DFT results

- BaCa2S3 (Immm): PET-OMat-S (machine-learned potential) bulk modulus B_0 49 GPa
- Ag3RbS2 (P-4m2), at 0.5 GPa: PET-OMat-S (machine-learned potential) (remark: without LO-TO splitting) highest optical phonon frequency at Γ 218 cm-1
- Y2AsPSe8 (C2): HSE06+D3(BJ) electron effective mass 0.77 m0
- ordered In0.75Ga0.25P (P-4m2): HSEsol theoretical band gap 1.58 eV [observed: In0.75Ga0.25P (P63mc): band gap = 1.6 eV (nanostructure, 10 K, photoluminescence assigned to band-to-band emission)]
- Tl4InBr3I2 (C2/m): r2SCAN+SOC E_f -0.85 eV/atom
- LiLuSi2O6 (R-3): WC m_h* (harmonic average over directions) 1.624 m0
- BaSrPdO2Se (I4/mmm): DFT-PBEsol theoretical band gap 0.00 eV
- SiCN2 (Pmn21), +2% biaxial strain in the (001) plane: DFT-PBEsol ε_s 8.6
- ordered Ga0.8Al0.2P0.2Sb0.8 (R3m): OFR2 density of states within about 0.2 eV of the Fermi energy 0.035 states/eV per atom
- RuCoNiAl3 (P4mm), -2% biaxial strain in the (110) plane: rMS-RPBEl atomic volume 12.0 Å^3/atom
- KInO2 (P63/mmc), +2% biaxial strain in the (11-20) plane: DFT-PBEsol (remark: without LO-TO splitting) highest optical phonon frequency at Γ 485 cm-1
- TiNb3C2P2 (P3m1): DFT-PBEsol lowest zone-centre optic mode frequency (negative when imaginary) 134.5 cm-1, ρ_ph(300 K) in the ab plane 15.78 μΩ-cm, phonon resistivity ρ_ph parallel to c at T = 300 K 14.01 μΩ-cm, EPC constant λ 0.264, 300 K electron mean free path 11.34 nm